Computed values

Q: What does HSE06 give for Mo₃Au₂ (No. 139)?
A: The lowest optical phonon at the zone centre (negative if imaginary) is 101.8 cm⁻¹.

Task: estimate the OFR2 result for Sr₃Zn₂Sn₂ (No. 71).
Answer: density of states within about 0.2 eV of the Fermi level 0.431 states/eV per atom

Task: estimate the PBEsol result for Na₃Tl₃Ga₂N₆ (No. 174) (with the lattice vectors of Na₃In₃Ga₂N₆).
Answer: density of states within about 0.4 eV of the Fermi level 0.503 states/eV per atom

Q: What does PBEsol give for Zr₆CuSn (No. 200)?
A: The bulk modulus is 111 GPa.

Q: What does PET-OMat-S (machine-learned potential) give for V₇Ru (No. 139) (-3% strain applied along the [001] axis)?
A: The energy relative to the unstrained cell is 8.840 meV/atom and the uniaxial stress, positive in tension is -7.106 GPa.

Q: What does rVV10 give for C₆H₂B₂Cl₂S₄ (No. 2) (under 2 GPa pressure)?
A: The calculated smallest direct gap is 2.642 eV.

Q: What does r²SCAN give for Mg₂SiGeP₂As₂ (No. 5) (C2-ordered, unlike-pair fraction 50%)?
A: The volume is 23 Å³/atom.

Task: estimate the PBE+U result for EuNi₅AsP₂ (No. 63).
Answer: lattice constant a 3.667 Å, lattice constant b 11.85 Å and lattice constant c 11.63 Å

Q: What does MS-B86bl give for CsCl-type RhIn (+0.5% strain applied along the [111] axis)?
A: The density of states within about 0.2 eV of the Fermi level is 0.604 states/eV per atom, the mean Fermi velocity is 3.702 10⁵ m/s, the energy relative to the unstrained cell is 0.224 meV/atom and the uniaxial stress, positive in tension is 1.014 GPa.

Task: estimate the PBEsol result for In₅AlP₆ (No. 6) (+2.25% biaxial strain parallel to (010), zero out-of-plane strain).
Answer: mean electron effective mass 0.06 m_e

Q: What does PBEsol give for CoPdAu₂In (No. 156) (-2% strain applied along the [0001] axis)?
A: The volume is 17 Å³/atom.

Q: What does SevenNet-l3i5 (machine-learned potential) give for Cd₂LaNi (No. 63) (+0.75% strain applied along the [010] axis)?
A: The energy relative to the unstrained cell is 0.178 meV/atom and the uniaxial stress, positive in tension is 0.339 GPa.

Q: What does PBEsol give for Hf₃ZrN₄O₂ (No. 38)?
A: The volume is 17 Å³/atom.

Q: What does LDA give for LiNbO3-type MgTiO3 (R3c) (+2.25% uniaxial strain along [1-100])?
A: The hole mass (harmonic mean over directions) is 1.934 m_e.

Experiment gives LaSb (Fm-3m) a volume of 33.93 Å³/atom (diffraction).
Q: What does MS0 give for B2 LaSb?
A: The volume is 30 Å³/atom.

Q: What does HSE06 give for Ti6CSb (R-3)?
A: The density of states within about 0.2 eV of the Fermi level is 0.354 states/eV per atom.

Task: estimate the TPSS result for VPd₃ (No. 69).
Answer: net magnetic moment 0.0 μB/atom

Task: estimate the optB88-vdW result for C₂N₂O₆S₂ (No. 15) (under 6 GPa pressure).
Answer: mean electron effective mass 2.68 m_e

Q: What does MACE-MPA-0 (machine-learned potential) give for Sc₉Al₃N₂ (No. 164)?
A: The formation energy is -0.9 eV/atom.

In the lab, KCrSe2 (R-3m) shows a saturation moment per atom of 0.6825 μB (in a saturating field, 2 K, vibrating-sample magnetometry).
Task: estimate the PBEsol result for KCrSe2 (R-3m).
Answer: net magnetic moment 0.8 μB/atom

Task: estimate the PBEsol result for ilmenite-type MgGeO3 (R-3) (+1% uniaxial strain along [0001]).
Answer: mean electron effective mass 0.33 m_e

Q: What does optB88-vdW give for BaSe2Mo2O11 (Cmc21) (remark: doubtful)?
A: The hole mass (harmonic mean over directions) is 4.739 m_e.

In the lab, unstrained SiC (phase not stated) shows a refractive index of 2.57 (at 2000 nm, 298 K).
Q: What does SCAN0 give for SiC (No. 156) (applied [11-20]–[0001] shear of +1.5%)?
A: The onset of strong absorption (10 per μm) is 6.564 eV, the reflectance at 589 nm is 17.24 %, the refractive index at 589 nm is 2.420, the extinction coefficient at 589 nm is 0.000, the refractive index at 193 nm is 3.227 and the extinction coefficient at 193 nm is 0.120.

Task: estimate the LDA result for Zn6MnO8 (Fm-3m) (remark: doubtful: it includes the strain energy of another functional's geometry).
Answer: formation energy -1.7 eV/atom